Computed values

## Ga₂Al₄N₃As₃ in P3m1, -0.8% strain applied along the [1-100] axis
PET-OMAD-S (machine-learned potential) results
volume: 16.1 Å³ per atom

## In6WO12 in R-3, +5.4% shear strain between [1-100] and [0001]
mBJ results
remark: doubtful
hole mass (harmonic mean over directions): 2.563 m_e

## BaZrO₃ in I4/mcm
r2SCAN results
volume: 14.9 Å³ per atom
measured: BaZrO3 (Pm-3m): volume = 14.73 Å³/atom (diffraction)

## Au₃PdIn₂ in P3m1
LDA results
remark: doubtful: it includes the strain energy of another functional's geometry
energy of formation: -0.11 eV per atom

## Cd3STe2 in Imm2
GW (G₀W₀@r2SCAN) results
computed band gap: 1.52 eV

## Ta₂O₅ in Pbam, +2% strain applied along the [100] axis
r2SCAN results
longest distance from O to its first shell of neighbours: 2.049 Å

## chalcopyrite MgSiP2 in I-42d, +1% uniaxial strain along [100], other dimensions held
HSE06 results
computed band gap: 2.01 eV
measured: unstrained MgSiP2 (chalcopyrite, I-42d): band gap = 2.03 eV

## SrMg₂Nb₂O₈ in R3m
r2SCAN results
mean electron mass: 0.57 electron masses

## CuAg₃Mo₂Te₈ in F222, under biaxial strain of +1% in the (010) plane
BEEF-vdW results
remark: doubtful: the gap is so narrow that the bands may be crossed or inverted
computed band gap: 0.10 eV

## γ′-TiCo₃
SevenNet-l3i5 (machine-learned potential) results
energy of formation: -0.31 eV per atom

## K₂CdGe in Cmcm
SevenNet-0 (machine-learned potential) results
bulk modulus: 14 GPa

## CuGaSi₂O₆ in R3, under biaxial strain of -1% in the (0001) plane
PBEsol results
remark: doubtful: two programs disagree under PBEsol
hole mass (harmonic mean over directions): 4.280 m_e

## Y₃AsS₃ in Cm, with the lattice vectors of In₃AsS₃
r2SCAN results
onset of strong absorption (10 per μm): 2.299 eV
reflectance at 589 nm: 25.75 %
refractive index at 589 nm: 3.051
extinction coefficient at 589 nm: 0.159
refractive index at 193 nm: 1.757
extinction coefficient at 193 nm: 1.652

## ScGa₂ in P6/mmm
HSE06 results
computed band gap: 0.00 eV

## HfPd₂Co in P4/mmm
LDA results
density of states within about 0.2 eV of the Fermi level: 0.794 states/eV per atom
mean Fermi velocity: 2.350 10⁵ m/s
spin polarisation near the Fermi level: -68.13 %
largest spin moment on one atom: 0.705 μB
magnetocrystalline anisotropy (positive for an easy axis): -0.024 meV/atom
magnetocrystalline anisotropy per volume (positive for an easy axis): -0.278 MJ/m³

## Y₃AgPd₂Si₂Ge in Amm2, +2% strain applied along the [100] axis
OFR2 results
density of states within about 0.2 eV of the Fermi level: 0.567 states/eV per atom